DFT results

HSE06 predicts that the (100) facet of B₂NP in Pmn2₁ (t_film = 10.0 Å) has a surface formation energy of -0.02 J/m^2.

PBEsol predicts that the (101) facet of CuFe₄Rh₅ in P4/mmm (t_film = 11.7 Å) has a density of states within about 0.2 eV of the Fermi energy of 0.916 states/eV per atom, a DOS spin polarization near EF of -18.84 % and a largest local magnetic moment (spin contribution) of 3.245 Bohr magnetons.

PBEsol predicts that Mo_Sb in double perovskite Ba₂DyO₆Sb (1 of 4 replaced) has an a-axis length of 8.397 Å, an average bond length at the dopant site (6 nearest neighbors) of 1.961 Å and a volume change per atom of -0.506 %.

r²SCAN predicts that Fe₅MnSn₂ in Amm2 has a net spin moment of 1.92 μB/atom.

HSE06 gives the (11-20) facet of CdHgS₂ in P3m1 (t_film = 10.4 Å) a calculated VBM–CBM gap of 2.09 eV.

HSEsol gives wurtzite InN in P63mc a calculated largest Eg near the Fermi energy of 0.782 eV and a calculated energy gap between occupied and unoccupied states of 0.782 eV. As measured, it has a band gap of 0.7 eV (wurtzite, 298 K, approximate).

HSE06 predicts that the (001) facet of Ta₂W₃ in P4/mmm (t_film = 8.0 Å) has a density of states within about 0.2 eV of the Fermi energy of 1.261 states/eV per atom.

PBEsol predicts that Ge substituting for Si in Ni7Si in Fm-3m (1 in 4) has an energy of substitution of 0.73 eV.

r²SCAN predicts that AlGa₃P₂Sb₂ in Pm (remark: doubtful: the gap is so narrow that the bands may be inverted) has a harmonic average of the effective mass of holes over crystal directions of 0.144 m_e.

HISS gives the (100) surface of Ga3Al2P5 in C2 (12.9 Å film) a CBM depth below vacuum of 3.32 eV.

HSE06 gives CCs₆P₅Pt₃ in P1 (dopants far apart) a calculated largest Eg near the Fermi energy of 0.856 eV, a calculated energy gap between occupied and unoccupied states of 0.856 eV and a pairwise interaction energy ΔE_int (positive = repulsive) of -0.028 eV.

HSE06 predicts that D019 Fe₃Ga has a density of states within about 0.4 eV of the Fermi energy of 0.370 states/eV per atom, a DOS spin polarization near EF of -33.02 % and a largest local magnetic moment (spin contribution) of 3.095 Bohr magnetons. In the lab, Fe3Ga (Fm-3m) shows an ordered moment of 2.5 μB (for Fe).

r2SCAN+SOC predicts that Ge_Te (q = 0) (site 1 of 5) in Ge₃Sb₂SeTe₅ in Cm (pure-element reservoirs, 33-atom supercell) (remark: doubtful: it includes the strain energy of another functional's geometry) has a formation enthalpy of 0.89 eV.

SevenNet-l3i5+D3(BJ) (machine-learned potential) predicts that the (010) facet of F₂O₃Sr₄ in C2/m (t_film = 7.2 Å) has a surface formation energy of 1.08 J/m^2.

r2SCAN+D3(BJ)-ATM gives a neutral O vacancy (site 4 of 4) in α-NbO2 in I41/a (48-atom cell, O-rich) a formation enthalpy of 6.20 eV.

r²SCAN predicts that AgInSe₃Sn in Cmcm has a harmonic average of the effective mass of holes over crystal directions of 0.431 m_e.

PBEsol predicts that the (101) facet of scheelite-type lutetium orthovanadate in I4₁/a (t_film = 13.5 Å) has a valence band maximum below the vacuum level of 6.13 eV.

HSE06 gives LaO₂TeY in I4mm a calculated lowest direct bandgap of 3.084 eV.

HSE06 predicts that V_P (q = 0) in P₄PdSi₃ in I-42m (32-atom supercell) (remark: doubtful) has a M_tot per cell of 0.000 Bohr magnetons and a largest local magnetic moment (spin contribution) of 0.000 Bohr magnetons.

PBEsol predicts that the (001) facet of trinickel phosphide in Cmcm (t_film = 16.4 Å) has a workfunction of 4.20 eV.

PBEsol predicts that Cᵢ (q = 0) in Ba₂MgPd₄Sb₃ in P-4m2 (30-atom supercell) has a density of states within about 0.4 eV of the Fermi energy of 0.398 states/eV per atom.

MACE-MPA-0 (machine-learned potential) predicts that Fe substituting for Ni (site 1 of 2) in Zr2Ni2P3 in P-1 (1 in 8) has an energy of substitution of 0.27 eV.

HISS gives the (101) facet of CSb₂Ti₆ in Fm-3m (t_film = 14.3 Å) a workfunction of 4.16 eV.

r2SCAN+SOC gives Au₂GaMg in P6₃/mmc a density of states within about 0.2 eV of the Fermi energy of 0.207 states/eV per atom.